Compound	Space group	Case	Method	Remark	Result	experiment
tetragonal GaInCuAgSe₄	I4̄	(100) plane strained biaxially by +3%, remaining dimensions unchanged	r2SCAN0	-	theoretical E_g 1.78 eV	-
B2 UAs	-	-	r2SCAN-L	-	density of states within about 0.2 eV of the Fermi energy 0.652 states/eV per atom; average v_F 1.624 10⁵ m/s; spin polarization near the Fermi level 90.10 %; max. atomic spin moment m_s 2.826 Bohr magnetons	UAs (NaCl type, Fm-3m): ordered moment = 2.2 μB (for U, low-temperature f1A magnetic phase, neutron diffraction)
CuAg3Cd2Ge2S4Se4	C2	-	PET-MAD-S 1.6 (machine-learned potential)	-	volume per atom 23.7 Å^3/atom	-
monoclinic Fe₂S₃N	C2/m	ordering with C2/m symmetry, 50% of pairs unlike	r²SCAN	-	formation energy -0.16 eV atom⁻¹	-
tetragonal barium manganese platinum nitride Ba₂MnPtN	P4/mmm	at 4 gigapascals	HSE06	-	magnetic moment 0.00 μB/atom	-
monoclinic PdPt₄ intermetallic	C2/m	-	SevenNet-l3i5 (machine-learned potential)	-	formation energy -0.02 eV atom⁻¹	-
Ta4VWMn2	P4/mmm	+1% biaxial strain in the (001) plane	PET-MAD-S 1.6 (machine-learned potential)	-	E(ε) − E(0) 4.237 meV per atom; mean in-plane stress σ_∥ (positive = tensile) 4.399 GPa	-
MgSc2SiS6	R-3	-	PBEsol	-	lowest optical-branch frequency at the BZ center (negative for an imaginary mode) 116.5 1/cm	-
β-MoSi2	P6222	-3% uniaxial strain along [0001]	HSE06	-	unit-cell parameter a 4.609 Å; lattice parameter c 6.352 Å; crystal density 6.485 g/cc; mean nearest-neighbour (NN) spacing 2.493 Å; minimum first-shell distance around Mo 2.508 Å; first-shell Mo bond distance (max.) 2.688 Å	unstrained MoSi2 (C40, hexagonal, P6222): density = 6.29 g/cm³ (X-ray); unstrained MoSi2 (CrSi2 type, hexagonal, P6222): a = 4.596, c = 6.55 Å (300 K)
tetragonal gallium palladium telluride GaPd₆Te	P4/mmm	-	r²SCAN	-	density of states within about 0.2 eV of the Fermi energy 0.514 states/eV per atom; modulus of rigidity (Hill average) 42.72 GPa; Hill-averaged Young's modulus 117.6 GPa; second-order elastic constant C11 203.1 GPa; second-order elastic constant C12 135.3 GPa; second-order elastic constant C13 138.9 GPa	-
CeY3Rh4P4	C2	+1% biaxial strain in the (001) plane	HSE06	-	theoretical E_g 0.00 eV	-
orthorhombic SnGe₂O₄	Pmc2₁	-	r²SCAN	-	theoretical E_g 1.87 eV	-
MoRuCo2	I4/mmm	-	SevenNet-0 (machine-learned potential)	doubtful: it relaxed to a cell whose proportions differ from the given one's by over 8%	lowest optical-branch frequency at the BZ center (negative for an imaginary mode) 119.3 1/cm	-
AmO2	Fm-3m	+2.25% biaxial strain in the (001) plane	PBEsol+SOC	doubtful	density of states within about 0.2 eV of the Fermi energy 1.083 states/eV per atom	-
Na2Al2As3	P21/c	-2.4% biaxial strain in the (010) plane	PBEsol	-	volume per atom 21.7 Å^3/atom	unstrained Na2Al2As3 (P21/c): volume = 22.70 Å³/atom (diffraction)
SrRuCoO6	P312	-	EV93	-	max. atomic spin moment m_s 0.845 Bohr magnetons	-